First-principles data

We ran r²SCAN shifted to the HSE06 gap on magnesium aluminate (space group No. 62) and found that its n (E ∥ a, λ = 589 nm) is 1.70, its b-axis refractive index at 589 nm is 1.71 and its refractive index for 589 nm light polarised parallel to the c-axis is 1.68. In experiments on MgAl2O4 (Fd-3m), the refractive index is 1.718 (powder, at 589 nm, grain immersion). In experiments on MgAl2O4 (spinel, Fd-3m), the refractive index is 1.72 (visible light).

When NaYbP2S6 (space group P-1) is calculated with r2SCAN, the absorptive part ε$_{2}$ of the interband dielectric function averaged from 800 to 2500 nm is 1.7.

When CsPrGeI$_{6}$ (space group No. 149) is calculated with r²SCAN+rVV10 (remark: 4f levels left out), the convex hull distance ΔE$_{hull}$ is 69 meV/atom, the theoretical density is 4.21 g cm⁻³ and the heat of formation with spin-orbit effects included is -1.175 eV per atom.

We ran r2SCAN on BaCuPdF$_{6}$ (space group No. 5) and found that its electron density-of-states effective mass is 13 m_e, its effective density of states in the conduction band at 300 K is 1.2e+21 cm^-3, its energy offset of the next same-spin conduction band is 2.50 eV, its energy separation to the opposite-spin conduction band minimum is 0.50 eV, its hole density-of-states effective mass is 25 m_e and its valence-band effective DOS at 300 K is 3.1e+21 cm^-3.

When CdZnTeSe (space group No. 156) is calculated with r²SCAN+rVV10, the hole effective mass m$_{h}$* in the (001) plane is 0.55 m_e and the hole effective mass along the c axis is 2.6 m_e.

We ran r2SCAN on Sr$_{2}$Zn$_{3}$Ga$_{5}$ (space group No. 72) and found that its spectral reflectance R(λ) at 450 nm is 55 %, its spectral reflectance R(λ) at 550 nm is 56 %, its spectral reflectance R(λ) at 633 nm is 57 % and its spectral reflectance R(λ) at 650 nm is 57 %.

We ran r²SCAN+SOC on BiCuHfS$_{4}$ (space group No. 74) and found that its hole-band spin splitting is 0.00 meV, its spin-splitting coefficient α$_{VB}$ is 0.00 eV Å, its conduction-band spin splitting is 0.00 meV and its spin-splitting parameter α of the conduction band is 0.00 eV Å.

We ran HSE06 on NaScSeS (space group No. 160) and found that its calculated smallest direct gap is 3.22 eV, its calculated E$_{g}$ (with SOC) is 2.22 eV and its calculated lowest direct energy gap with spin–orbit effects is 3.10 eV.